Computed values

With MACE-MPA-0 (machine-learned potential), we obtain for Cs3TeO4Cl (P-43m) a B0 of 12 GPa.

With PBEsol, we obtain for LaAu4Zn (F-43m, #216) a B0 of 118 GPa.

Calculations on SrLuCo4Ge4 (Cmmm, #65) with PET-OMat-S (machine-learned potential) yield a B0 of 105 GPa.

With PBEsol, we obtain for NaGeAs (P63mc) a B0 of 37 GPa.

Calculations on Y5ScWO12 (P1, #1) with PBEsol yield a B0 of 155 GPa.

Calculations on In3PAsSb (Cm, #8) with PET-OMAD-S (machine-learned potential) yield a B0 of 52 GPa.

With PBEsol, we obtain for Cs2RbTlPd2S4 (Cm, #8) a B0 of 27 GPa.

With PET-MAD-S 1.6 (machine-learned potential), we obtain for Al5As4Sb (I-4, #82) a B0 of 63 GPa.

With PBEsol, we obtain for BaSrCa4P4 (C2/m) a B0 of 43 GPa.

Calculations on Cs3TeO3F3 (R3, #146) with SevenNet-l3i5 (machine-learned potential) yield a B0 of 28 GPa.

With PBEsol, we obtain for HfTi5Fe4Ni2 (I4/mmm, #139) a B0 of 192 GPa.

Calculations on Hf2CGe (R3m, #160) with PBEsol yield a B0 of 162 GPa.

With r2SCAN, we obtain for CaMg3 (Fm-3m) a B0 of 32 GPa.

With PET-OMat-S (machine-learned potential), we obtain for Zr3HfTi2Ge2Si (Amm2, #38) a B0 of 124 GPa.

With AFQMC, we obtain for cubic perovskite SrSiO3 a B0 of 232 GPa. As measured, it has a bulk modulus of 211 GPa (diamond-anvil cell P-V data).

Calculations on GaAl3N2P2 (P3m1, #156) with PET-OMat-S (machine-learned potential) yield a B0 of 104 GPa.

With HSE06, we obtain for BaSrCu2P2 (P-3m1, #164) a B0 of 64 GPa.

Calculations on Ca3NF3 (Pm-3m, #221) with PBEsol yield a B0 of 81 GPa.

Calculations on MgSnSb2 (I-42d) with PBEsol yield a B0 of 39 GPa.

Calculations on LiAg3Ge2O6 (P21, #4) with SevenNet-0 (machine-learned potential) yield a B0 of 66 GPa.

With PET-OMAD-S (machine-learned potential), we obtain for MgIn2Se4 (P-42m) a B0 of 32 GPa.

With SevenNet-l3i5 (machine-learned potential), we obtain for NaGaGeO4 (I-4) a B0 of 50 GPa.

With PBEsol, we obtain for BeCdSn2P4 (I-4, #82) a B0 of 71 GPa.

Calculations on WRu3Cu2 (P4/mmm, #123) with PET-OMAD-S (machine-learned potential) yield a B0 of 241 GPa.